DFT results

[r²SCAN] Cu₅Pd₂Mn (Pbam): atomic volume = 12.8 Å³ per atom
[r²SCAN+rVV10] C₁₀H₅FO₃ (P1̄): atomic volume = 9.7 Å³ per atom [experiment: volume 10.53 Å³/atom (293 K, diffraction)]
[r²SCAN+U+rVV10] Cs2VI4Br2 (P-1): atomic volume = 38.5 Å³ per atom
[r²SCAN+rVV10] Fr2AgAuCl6 (I4/mmm): atomic volume = 29.1 Å³ per atom
[r²SCAN] PbAuLa (P6₃/mmc): atomic volume = 27.8 Å³ per atom
[r²SCAN+rVV10] AuEuSb (P6₃/mmc): atomic volume = 26.2 Å³ per atom [experiment: volume 26.70 Å³/atom (diffraction)]
[r²SCAN] MnNiP2 (Pmc21): atomic volume = 12.1 Å³ per atom
[r²SCAN] ZnPtMn (Imm2): atomic volume = 14.4 Å³ per atom
[r²SCAN] HgAsO₃ (P3̄1m): atomic volume = 15.7 Å³ per atom
[r²SCAN+rVV10] Ca₂Cs₃At₂Br₅ (I4/mmm): atomic volume = 40.8 Å³ per atom
[r²SCAN] MgY₅ (P4/mmm): atomic volume = 31.5 Å³ per atom
[r²SCAN] NiCa₈N₂ (C2/m): atomic volume = 27.3 Å³ per atom
[r²SCAN] Mg₄La₃Ge₄ (Immm): atomic volume = 23.9 Å³ per atom
[r²SCAN] RuCoSc₄ (I422): atomic volume = 19.2 Å³ per atom
[r²SCAN+rVV10] PuAgCs₂Br₆ (P3̄m1): atomic volume = 34.9 Å³ per atom
[r²SCAN+rVV10] Ba4RhAgZn2 (P-6m2): atomic volume = 37.8 Å³ per atom
[r²SCAN] Al₃Ru₄Sc₂ (P3̄m1): atomic volume = 15.1 Å³ per atom
[r²SCAN] CuNi₄Ge (C2/m): atomic volume = 11.0 Å³ per atom
[r²SCAN+rVV10] SnSb₃Se₆ (P2₁/m): atomic volume = 27.5 Å³ per atom
[r²SCAN+rVV10] CaSb4O4(SO4)2(OH)2·2H2O (C2/c): atomic volume = 11.8 Å³ per atom [experiment: volume 12.06 Å³/atom (diffraction)]
[r²SCAN+U+rVV10] RhMn₂I₆ (C2/m): atomic volume = 32.6 Å³ per atom
[r²SCAN] Sb₇O₅F₁₁ (C2): atomic volume = 16.0 Å³ per atom
[r²SCAN] CrTiB₄ (P6/mmm): atomic volume = 8.2 Å³ per atom
[r²SCAN+U] Cu₂AgTlF₈ (I422): atomic volume = 12.8 Å³ per atom
[r²SCAN] Sn₃CuSr₃ (C2/m): atomic volume = 30.4 Å³ per atom
[r²SCAN] AmLiCsO₃ (Cmcm): atomic volume = 17.1 Å³ per atom
[r²SCAN] FeLaN₃ (P1̄): atomic volume = 13.2 Å³ per atom
[r²SCAN+rVV10] Fr4AlSbCl12 (P4/mmm): atomic volume = 30.8 Å³ per atom
[r²SCAN] Au₂RhCa₆ (P6̄2m): atomic volume = 27.2 Å³ per atom
[r²SCAN] AlCu₁₄Pd (Amm2): atomic volume = 11.8 Å³ per atom
[r²SCAN+U+rVV10] Mn₂AgTlBr₈ (P3̄): atomic volume = 29.5 Å³ per atom
[r²SCAN] Cr3FeCo4 (I4/mmm): atomic volume = 11.7 Å³ per atom